First-principles data

Formula  Symmetry  Method  Remark  Result
orthorhombic Li5AgO4  Fddd  DD-r2SCANH with spin-orbit coupling  -  lowest direct band-to-band transition energy minus band gap in DD-r2SCANH 0.11 eV
MgGeTeO6  P42nm  r2SCAN+rVV10  -  effective mass of electrons 0.34 m0
monoclinic YbTi8O6  P2/m  r²SCAN  the magnetic order is undecided  magnetic moment 0.0 μB per atom
orthorhombic NiAg6Au17  Immm  r²SCAN  -  highest magnetic moment on any atom 0.36 μB; saturation magnetization 0.01 T; unsigned degree of spin polarisation at EF 2 %; energy by which FM order is favored over the best competing order 4 meV per magnetic atom
orthorhombic SrPd3O6  Cmmm  r²SCAN  -  enthalpy of formation -1.1 eV per atom
hexagonal CaIn2As2  P63/mmc  r²SCAN  -  enthalpy of formation -0.8 eV per atom
Hf2NF2  P-3m1  r2SCAN+rVV10  -  enthalpy of formation -2.5 eV per atom
monoclinic Ga9Ge2SiBiAs5  Cm  r²SCAN  -  cell volume per atom 24 Å3/atom
Rb3TlCu2Nb2O2Te6  P-1  r²SCAN  -  compression modulus 14 GPa
monoclinic La4O4NF  P2/m  HSE  -  calculated minimum direct band gap 3.40 eV; calculated fundamental gap including spin–orbit effects 3.14 eV
tetragonal palladium(II) selenide  P42/mmc  r²SCAN  -  magnetic moment 0.0 μB per atom
orthorhombic CaSc2S4  Pnma  a hybrid's calculation of manganese's light (HSE06 ΔSCF on r2SCAN+U's structure, scaled to measurement)  -  luminescence energy of divalent manganese 2.05 eV
fcc Fe23B6  -  r²SCAN  -  magnetic moment 2.0 μB per atom
LiHf2ZrS6  P-31m  r²SCAN  -  enthalpy of formation -1.8 eV per atom
(10-14)-oriented rhombohedral CoNi surface  R-3m  r²SCAN  -  E_vac − EF 5.0 eV
rhombohedral RbBiO3  R-3  r2SCAN+rVV10  -  cell volume per atom 18 Å3/atom
orthorhombic ScCu14Al  Pmm2  r²SCAN  -  compression modulus 144 GPa
orthorhombic Sr5Mg24Ge18  Cmmm  DFT-LDA  -  magnetic moment 0.0 μB per atom
Mg4Ti3O10  C2  r²SCAN  -  theoretical density 3.56 g cm⁻³; energy above the convex hull of competing phases 40 meV atom⁻¹; cohesion energy 6.07 eV per atom
(0 1 0)-oriented orthorhombic vanadium dioxyfluoride surface  Pcca  r2SCAN+rVV10  -  valence band maximum below the vacuum level 8.8 eV
trigonal SrBi2O6  P-31m  r²SCAN  -  enthalpy of formation -1.5 eV per atom
orthorhombic Pd3S  Cmcm  HSE  -  calculated energy gap 0.0 eV
monoclinic Cd3ZnP8  P21  r²SCAN  -  magnetic moment 0.0 μB per atom
(1 1 2)-oriented tetragonal Pb15PdS32 surface  I4  r²SCAN  -  surface energy per unit area 0.3 J/m²
(10-11)-oriented rhombohedral Mo3Te3S surface  R-3  RPBE  -  RPBE adsorption energy of H 0.27 eV; RPBE adsorption energy of OH 0.30 eV; RPBE-calculated ΔE_ads(H) − ΔE_ads(OH) -0.03 eV
tetragonal Ag16Be8Ge7RuO32  I-4  HSE  -  theoretical density 6.35 g cm⁻³; energy above the convex hull of competing phases 59 meV atom⁻¹
monoclinic Li2Ca11Mg21Pd2O36  Cm  PBE0  the magnetic order is undecided  magnetic moment 0.0 μB per atom
orthorhombic iron diselenide  Pbca  HSE  -  calculated minimum direct band gap 2.09 eV
monoclinic Ca2GaAl3O8  Pm  r²SCAN  -  theoretical density 4.03 g cm⁻³; energy above the convex hull of competing phases 8 meV atom⁻¹; cohesion energy 6.00 eV per atom
monoclinic ZrTaWC3  C2/m  r²SCAN  -  shear modulus 214 GPa; Young's modulus 524 GPa
tetragonal CaSnTe2  I41/amd  r2SCAN+rVV10  -  theoretical density 5.33 g cm⁻³; energy above the convex hull of competing phases 23 meV atom⁻¹; cohesion energy 3.73 eV per atom
orthorhombic Ac3Sb2N  Pnma  the study of doping limits (r2SCAN+rVV10, against HSE06's band edges)  -  p-type pinning energy relative to the VBM -0.13 eV; n-type doping limit below the conduction band minimum -1.18 eV